{"formula": "LiNa₃O₄Sr₂", "sg": "Cm, No. 8", "case": "+2% equibiaxial strain in (100), other strain components zero", "xc": "RS-DDH", "calculated E_g [eV]": 5.46}
{"formula": "SrZrO2Se", "sg": "P4mm", "xc": "GGA-PBEsol", "lowest Γ-point phonon frequency excluding acoustic modes (imaginary reported as negative) [cm^-1]": 111.4, "direction-averaged optical dielectric constant": 5.281, "average lattice thermal conductivity at 300 K [W/(m·K)]": 10.83, "lattice thermal conductivity perpendicular to the c axis at 300 K [W/(m·K)]": 12.81, "lattice contribution to the c-axis thermal conductivity at 300 K [W/(m·K)]": 6.862, "average κ_L at 300 K (isotopically pure) [W/(m·K)]": 11.02}
{"formula": "AlAsPTl", "sg": "R3m, No. 160", "xc": "PET-OMAD-S (machine-learned potential)", "ΔE_f [eV per atom]": -0.11}
{"formula": "AuAg2", "sg": "C2/m", "case": "-2.25% biaxial strain in the (001) plane, other dimensions held", "xc": "EAM (force field)", "lowest Γ-point phonon frequency excluding acoustic modes (imaginary reported as negative) [cm^-1]": 66.58}
{"formula": "InLa₂N₅Sc₂", "sg": "R3m, No. 160", "case": "lattice parameters set to Y₂Sc₂InN₅ values", "xc": "HISS", "calculated E_g [eV]": 1.36}
{"formula": "PbPd₅", "sg": "R32, No. 155", "xc": "GGA-PBEsol", "average volume per atom [Å3/atom]": 15.8}
{"formula": "NScTi", "sg": "P6̄m2, No. 187", "xc": "PET-OMAD-S (machine-learned potential)", "lowest Γ-point phonon frequency excluding acoustic modes (imaginary reported as negative) [cm^-1]": 76.35}
{"formula": "CuGdO₂", "sg": "P6₃/mmc, No. 194", "case": "external pressure of 4.5 GPa", "xc": "r²SCAN", "average volume per atom [Å3/atom]": 15.5}
{"formula": "CoNi₂", "sg": "I4/mmm, No. 139", "case": "+1% equibiaxial strain in (001), other strain components zero", "xc": "GGA-PBEsol", "net magnetization [Bohr magnetons per atom]": 0.99}
{"formula": "TiAgB", "sg": "Cmcm", "case": "+2.4% biaxial strain in the (100) plane", "xc": "GGA-PBEsol", "remark": "without LO-TO splitting", "highest phonon wavenumber at q = 0 (without LO–TO splitting) [cm^-1]": 774}
{"formula": "Au3TaS4", "sg": "P-43m", "xc": "GGA-PBEsol", "bulk modulus [GPa]": 42}
{"formula": "scandium antimonide", "sg": "P6₃/mmc, No. 194", "xc": "r²SCAN", "average volume per atom [Å3/atom]": 31.4, "measured": "ScSb (Fm-3m): volume = 24.87 Å³/atom (diffraction)"}